DFT results

DFT-r2SCAN predicts that Y5AgSe2S2 (C2/m) has a mean atomic volume of 23 Å³/atom. r2SCANh predicts that lanthanum substituting for hafnium (site 2 of 2) in HfSnO4 (No. 47) (1 of 4 replaced) has a theoretical E_LUMO − E_HOMO of 0.000 eV. DFT-PBEsol predicts that the (100) facet of GaAl4As4Sb (No. 119) (film 8.2 angstroms in thickness) has an ionisation energy of 5.0 eV. rev-vdW-DF2 predicts that Bi substituting for Ge (site 2 of 3) in BaSrGe3 (C2/c) (1 in 18) (remark: doubtful: it includes the strain energy of another functional's geometry) has a substitution energy of 0.1 eV. SevenNet-0 (machine-learned potential) gives SrNi2Ga2 (No. 139) (remark: without LO-TO splitting) a highest Γ-point phonon frequency of 235 1/cm. DFT-r2SCAN gives the (110) surface of MgTaIr2 (P4/mmm) (8.5 Å film) an average nearest-neighbour interatomic distance of 2.661 Å, a slab thickness between the outermost nuclei of 6.948 Å and a shortest interatomic contact of 2.553 Å. PET-MAD-S 1.6 (machine-learned potential) predicts that HfGaAl (P4/nmm) has a mean atomic volume of 17 Å³/atom. SevenNet-l3i5 (machine-learned potential) predicts that Fe4Pt2Pd (I4mm) has a mean atomic volume of 12 Å³/atom. optB88-vdW predicts that rock-salt ScS (Fm-3m) has a mean density of states in a window of roughly ±0.4 eV centred on E_F of 0.573 states/eV per atom. r2SCAN+D3(BJ)-ATM predicts that a neutral phosphorus interstitial in SrP4 (No. 14) (supercell size: 30 atoms) has a theoretical largest eigenvalue gap in the neighborhood of the Fermi level of 0.496 eV and a theoretical E_LUMO − E_HOMO of 0.000 eV. DFT-HSE06 gives wurtzite AlAs (P63mc) a strong-absorption edge at α = 10 × 10⁴ cm⁻¹ of 3.571 eV, a reflectivity at 589 nm of 26.20 %, a n at 589 nm of 3.097, a k (589 nm) of 0.000, a n at 193 nm of 1.734 and a k (193 nm) of 2.973. Experiment gives AlAs (zincblende, F-43m) a refractive index of 3.1 (300 K). PET-MAD-S 1.6+D3(BJ) (machine-learned potential) predicts that TiSn3O8 (No. 71) has a mean atomic volume of 12 Å³/atom. DFT-r2SCAN gives Hf substituting for Ga in wurtzite GaAs (P63mc) (6.25% Hf) a cell parameter a of 4.023 Å, a lattice constant c of 6.616 Å, an average of the 4 shortest interatomic distances from the doping site of 2.582 Å and a change in average atomic volume of 2.011 %. DFT (LDA) predicts that the (100) facet of CaMnIrGe2 (No. 119) (film 8.0 angstroms in thickness) (remark: doubtful: it includes the strain energy of another functional's geometry) has a surface energy σ of 1.8 J m⁻². DFT-r2SCAN predicts that the (010) facet of Sr5CaZn6 (No. 65) (film 8.0 angstroms in thickness) has a mean density of states in a window of roughly ±0.2 eV centred on E_F of 0.899 states/eV per atom. AM05 predicts that titanium substituting for barium in BaZrO3 (No. 140) (1 of 6 replaced) has a theoretical largest eigenvalue gap in the neighborhood of the Fermi level of 2.772 eV and a theoretical E_LUMO − E_HOMO of 0.110 eV. In experiments on undoped BaZrO3 (Pm-3m), the band gap is 4.97 eV (powder, 295 K, diffuse reflectance). DFT (LDA) predicts that the (100) facet of Ga5N2P3 (No. 44) (film 5.4 angstroms in thickness) (remark: doubtful: it includes the strain energy of another functional's geometry) has a surface energy σ of 1.1 J m⁻². DFT-PBEsol predicts that the (001) facet of KBH4 (No. 137) (film 16.3 angstroms in thickness) has a surface energy σ of 0.1 J m⁻². DFT-PBEsol gives the (001) surface of Ca2BiF (P21/c) (3.4 Å film) a theoretical band-gap energy of 1.0 eV. PET-MAD-S 1.6 (machine-learned potential) gives PdSnSe4 (No. 14) (remark: doubtful: it relaxed to a cell whose proportions differ from the given one's by over 8%) a mean atomic volume of 24 Å³/atom. DFT-PBEsol gives the (11-20) facet of V4SnC2Se (No. 187) (film 7.7 angstroms in thickness) a mean density of states in a window of roughly ±0.2 eV centred on E_F of 0.888 states/eV per atom. PBEsol+DMFT predicts that the (010) facet of NbFeGe (No. 62) (film 7.6 angstroms in thickness) has a theoretical band-gap energy of 0.0 eV. DFT-r2SCAN gives the (100) facet of Pd5Au (No. 12) (film 9.0 angstroms in thickness) an E_vac − E_F of 5.3 eV. DFT-r2SCAN gives the (101) facet of Au2In (No. 140) (film 11.4 angstroms in thickness) a mean density of states in a window of roughly ±0.2 eV centred on E_F of 0.360 states/eV per atom.